DFT results

| Crystal | Space group | Case | Theory | Remark | Result | measured |
|---|---|---|---|---|---|---|
| normal spinel magnesium orthotitanate | #227 | - | HSE06 | - | calculated bandgap energy 6.33 eV | - |
| SnMoS$_2$Se$_2$ | - | sheet, fixed ZrSnS$_2$Se$_2$ cell | r2SCAN | doubtful | work function φ 5.77 eV | - |
| gallium nitride | - | - | LDA | - | calculated bandgap energy 2.13 eV | band gap 3.5 eV (wurtzite, 300 K) |
| Al4P3As | Cm | - | r2SCAN | doubtful | electron effective mass 0.32 m0 | - |
| InAlO3 | Cm | -3% biaxial strain in the (001) plane | PBEsol | - | E$_{strained}$ − E$_{unstrained}$ 12.28 meV per atom; mean biaxial stress (tension positive) -5.446 GPa | - |
| W2S3Se | P-6m2 | P-6m2 order with 20% unlike pairs | rev-vdW-DF2 | - | formation enthalpy -0.87 eV per atom | - |
| aluminum antimonide | - | - | PBE+D3(BJ) | - | average volume per atom 29.0 Å³/atom | volume 28.86 Å³/atom (diffraction) |
| ordered Ba$_{0.8}$Sr$_{0.2}$MnO$_3$ | #123 | - | r2SCAN | - | highest spin moment of any atom 3.430 Bohr magnetons | - |
| niobium diarsenide | #12 | uniaxial strain ∥ [100]: -0.5% | PBEsol | - | E$_{strained}$ − E$_{unstrained}$ 0.495 meV per atom; uniaxial stress (tension positive) -1.611 GPa | - |
| RuTiSr$_2$O$_6$ | #123 | (100) in-plane biaxial strain of +3.6% | HSEsol | - | calculated bandgap energy 0.00 eV | - |
| H2PbAlO2F3 | P-1 | +2.4% biaxial strain in the (001) plane, other dimensions held | PBE | - | calculated bandgap energy 4.50 eV | - |
| VNb$_2$TaO$_{10}$ | #6 | +2.4% [010] uniaxial strain, lateral dimensions fixed | RPBE | - | calculated minimum direct band gap 1.567 eV | - |
| Zn$_2$MgSe$_3$ | #156 | fixed MgZn$_2$S$_3$ cell | mBJ | - | electron effective mass 0.23 m0 | - |
| BaSi$_6$N$_8$ | #44 | - | PBEsol+D3(BJ) | - | calculated minimum direct band gap 3.459 eV | - |
| Pb$_3$Sn$_2$Si$_3$ | #160 | - | PET-OMAD-S (machine-learned potential) | - | Voigt–Reuss–Hill shear modulus 18.77 GPa; aggregate Young's modulus Y (VRH) 49.29 GPa; stiffness matrix element C11 71.85 GPa; stiffness matrix element C12 31.16 GPa; stiffness matrix element C13 26.85 GPa; stiffness matrix element C33 82.46 GPa | - |
| TiGeSi$_2$O$_8$ | #71 | - | HSE06 | - | calculated minimum direct band gap 3.431 eV | - |
| Ge7Si5 | Cm | +1.5% shear strain between [001] and [010] | GFN1-xTB (tight binding) | doubtful: the gap is so narrow that the bands may be crossed or inverted | calculated minimum direct band gap 0.130 eV | - |
| lithium indium diselenide | #140 | - | HSE06@PBE | - | calculated minimum direct band gap 2.122 eV | LiInSe2 (Pna21): band gap 2.83 eV (298 K) |
| SnC$_7$ | #146 | - | PET-MAD-S 1.6 (machine-learned potential) | - | formation enthalpy 1.47 eV per atom | - |
| AuCu | P63/mmc | - | vdW-DF | doubtful: it includes the strain energy of another functional's geometry | formation enthalpy 0.33 eV per atom | AuCu (AuCu I, P4/mmm): formation enthalpy -0.0929 eV/atom (298 K) |
| GaIn$_2$P$_3$ | #8 | (001) in-plane biaxial strain of -0.5% | LDA | - | orientationally averaged effective hole mass (harmonic average) 0.156 m0; E$_{strained}$ − E$_{unstrained}$ 0.621 meV per atom; mean biaxial stress (tension positive) -0.811 GPa | - |
| Ca2Hg2CSe | P-6 | - | r2SCAN | doubtful: it includes the strain energy of another functional's geometry | formation enthalpy -0.18 eV per atom | - |
| VHfSiGe | #25 | - | rSCAN | - | near-Fermi-level density of states (DOS, window half-width ≈ 0.2 eV) 0.538 states/eV per atom | - |
| VTaO$_5$ | #11 | (001) in-plane biaxial strain of +3.6% | PBE+D3(BJ) | - | calculated bandgap energy 1.67 eV | - |